First-principles data

Task: estimate the PBE result for Sc₄InAlN₆ in C2/m, No. 12 (+2% uniaxial strain along [001]).
Answer: energy relative to the unstrained cell 4.677 meV/atom and uniaxial stress, positive in tension 6.515 GPa

When SiO2 (stishovite, P42/mnm) at ambient pressure is measured, a = 4.181, c = 2.666 Å and the density is 4.3 g/cm³.
Task: estimate the PBEsol result for rutile-type SiO₂ (at 5 GPa).
Answer: lattice constant a 4.166 Å, lattice constant c 2.674 Å, density 4.298 g/cm³, mean distance to the nearest neighbour 1.762 Å and mean distance from the Si site to its 6 nearest neighbours 1.774 Å

Task: estimate the LDA result for ordered W₀.₅Mo₀.₅STe in Cm, No. 8.
Answer: mean electron mass 0.51 electron masses

Task: estimate the PBEsol result for MgHfN₂ in I-42d, No. 122.
Answer: lowest optical phonon at the zone centre (negative if imaginary) 157.4 cm⁻¹, mean electronic relative permittivity 5.770, long-wavelength refractive index (mean over directions) 2.402 and birefringence (extraordinary less ordinary index) 0.101

Task: estimate the LDA (VWN) result for Li3FeN2 in Ibam (at 12 GPa).
Answer: net moment 0.02 μB per atom

Task: estimate the PBEsol result for θ-TaN (+1.2% uniaxial strain along [0001]).
Answer: density of states within about 0.2 eV of the Fermi level 0.032 states/eV per atom, energy relative to the unstrained cell 3.828 meV/atom and uniaxial stress, positive in tension 9.466 GPa

Q: What does PET-OMat-S (machine-learned potential) give for PdNiSi₂ in P4mm, No. 99?
A: The elastic constant C44 is 85.94 GPa and the Poisson's ratio (Hill average) is 0.351.

Q: What does PBE give for Ag3Cu3Sn2 in Pm?
A: The density of states within about 0.2 eV of the Fermi level is 0.292 states/eV per atom.

Q: What does PBE give for a 2D sheet of Hf₂PtS₅Se (+2% uniaxial strain in its plane, at right angles to a shortest lattice vector, other dimensions held)?
A: The energy relative to the unstrained cell is 2.261 meV/atom and the uniaxial stress, positive in tension is 1.038 N/m.

Q: What does PBEsol give for BaHfS₃ in P3m1, No. 156?
A: The computed band gap is 1.40 eV.

Task: estimate the PBE result for ordered InTe₀.₅S₀.₅ in Fmmm, No. 69 (-1% biaxial strain in the (100) plane).
Answer: volume 30.4 Å³ per atom

Q: What does rev-vdW-DF2 give for PbC₂O₄ in P-1, No. 2 (-1% biaxial strain in the (001) plane)?
A: The energy relative to the unstrained cell is 0.640 meV/atom and the mean in-plane stress, positive in tension is -0.564 GPa.

In experiments on unstrained MgCu2 (Fd-3m), the volume is 14.42 Å³/atom (diffraction).
Task: estimate the PET-OMAD-S (machine-learned potential) result for C15 MgCu₂ (-0.75% biaxial strain in the (111) plane).
Answer: volume 13.8 Å³ per atom

Task: estimate the r2SCAN result for NaAlHf₂O₆ in P4/mmm, No. 123.
Answer: computed band gap 0.38 eV

Q: What does rigid-ion Morse (force field) give for ZrSnGe₄Si₂O₁₆ in Cm, No. 8 (-2.4% uniaxial strain along [001]) (remark: doubtful: the cell isn't fully relaxed)?
A: The energy relative to the unstrained cell is 6.100 meV/atom and the uniaxial stress, positive in tension is -8.267 GPa.

Q: What does PBEsol give for CsKMgSe₂ in P-4m2, No. 115?
A: The volume is 33.5 Å³ per atom.

In the lab, unstrained BaSnO3 (Pm-3m) shows a volume of 13.87 Å³/atom (diffraction).
Q: What does PET-OMAD-S (machine-learned potential) give for cubic BaSnO₃ (+1.2% biaxial strain in the (110) plane)?
A: The volume is 14.3 Å³ per atom.

Task: estimate the r2SCAN result for Co5Ni2SiGe3 in P-6m2 (at 3 GPa).
Answer: net moment 0.40 μB per atom

Q: What does PBE give for pyrite-type IrTe₂?
A: The density of states within about 0.4 eV of the Fermi level is 0.671 states/eV per atom.

Q: What does PBEsol give for cubic K₂TeCl₆ (at 4 GPa)?
A: The mean electron mass is 0.40 electron masses.

Q: What does r2SCAN give for Si₇C₉ in Pmm2, No. 25 (remark: doubtful: it includes the strain energy of another functional's geometry)?
A: The energy of formation is 0.79 eV per atom.

Q: What does LDA give for Heusler LiPd₂Ge?
A: The energy of formation is -0.65 eV per atom.

Task: estimate the SevenNet-l3i5 (machine-learned potential) result for Zn4WO7 in F-43m (-1% biaxial strain in the (111) plane).
Answer: volume 13.5 Å³ per atom

Task: estimate the PBE0@PBE result for gamma-LiAlO₂ (-1.6% biaxial strain in the (001) plane).
Answer: computed smallest direct gap 7.309 eV

Q: What does optB88-vdW give for Ti₅Nb in Pmmm, No. 47 (-2.4% biaxial strain in the (010) plane) (remark: doubtful)?
A: The energy relative to the unstrained cell is 1.984 meV/atom.

Measurements on NbN (Fm-3m) at ambient pressure find a volume of 10.47 Å³/atom (diffraction).
Task: estimate the PBEsol result for NbN in P6₃mc, No. 186 (at 6 GPa).
Answer: volume 12.5 Å³ per atom

Q: What does PBEsol give for a 2D sheet of ordered MoSe₀.₅Te₁.₅ (+1% uniaxial strain in its plane, at right angles to a shortest lattice vector) (remark: doubtful)?
A: The ionization potential is 4.89 eV.

Task: estimate the PBE result for TiRuO₄ in P2₁/c, No. 14 (at 10 GPa).
Answer: density of states within about 0.4 eV of the Fermi level 0.625 states/eV per atom, spin polarisation near the Fermi level -14.88 % and largest spin moment on one atom 0.358 μB

Task: estimate the PBEsol result for MoRu₂Al in Fm-3m, No. 225.
Answer: energy of formation -0.29 eV per atom

Q: What does PBEsol+D3 give for 2H-CuAlO₂ (-1.2% biaxial strain in the (0001) plane)?
A: The energy relative to the unstrained cell is 3.320 meV/atom and the mean in-plane stress, positive in tension is -4.765 GPa.

Task: estimate the PET-MAD-S 1.6+D3(BJ) (machine-learned potential) result for CdZnAsI in R3m, No. 160.
Answer: shear modulus (Hill average) 11.64 GPa, Young's modulus (Hill average) 31.16 GPa, elastic constant C11 68.37 GPa, elastic constant C12 38.92 GPa, elastic constant C13 11.56 GPa and elastic constant C33 45.14 GPa

Q: What does PBE give for ordered Ga₀.₅Al₀.₅Bi in Cm, No. 8?
A: The energy of formation is 0.05 eV per atom.